Compound, Space group, Case, observed, Functional, Remark, Result
Zn2Ag2Sr, #139, -, -, PET-MAD-S 1.6 (machine-learned potential), -, elastic constant C44 21.80 GPa; Poisson's ratio (Hill average) 0.360; longitudinal speed of sound in a polycrystal 3.324 km/s; transverse speed of sound in a polycrystal 1.556 km/s; elastic Debye temperature 187.3 K
Au2Sc3Mg3, #189, -, -, DFT (r2SCAN), -, calculated band gap 0.0 eV
Sc2Ir3Zn, P-3m1, -, -, hybrid DFT (HSE06), -, lowest optical phonon at the zone centre (negative if imaginary) 119.6 cm⁻¹
PbHfSe3Te, #156, -, -, r²SCAN+D3(BJ), -, lowest optical phonon at the zone centre (negative if imaginary) 17.46 cm⁻¹
Ba2TiOS3, Immm, -, -, r²SCAN+D3(BJ), -, lowest optical phonon at the zone centre (negative if imaginary) -415.1 cm⁻¹
GaSr3PO3, #194, -, -, SevenNet-0 (machine-learned potential), -, lowest optical phonon at the zone centre (negative if imaginary) -145.9 cm⁻¹
D019 GaTi3, #194, -, -, DFT-PBEsol, without LO-TO splitting, top optical phonon 288 cm⁻¹
MnPtNi4, Cmmm, "+1.5% uniaxial strain along [100], other dimensions held", -, DFT (r2SCAN), -, net moment 1.2 μB per atom
Ni2SiO4, #227, -, "Ni2SiO4 (Pnma): ordered moment = 2.08 μB (for Ni, the larger of two sites' moments, at 2 K, by neutron diffraction, on a powder)", DD-r²SCANH, -, largest spin moment on one atom 1.747 μB
InY3Mg2, #164, -, -, DFT-PBEsol, -, "elastic constant C33 120.0 GPa; elastic constant C44 25.71 GPa; Drude plasma energy (mean over directions) 2.589 eV; Drude plasma energy (in the basal plane) 2.625 eV; Drude plasma energy (along c) 2.515 eV; resistivity times mean free path, ρλ (mean over directions) 21.32 10⁻¹⁶ Ω m²"
L12 PtFe3, -, -2.4% (110) biaxial strain, -, hybrid DFT (HSE06), -, calculated band gap 0.0 eV
MoMnIrNi, Pmmm, -, -, DFT (LDA), -, net moment 0.4 μB per atom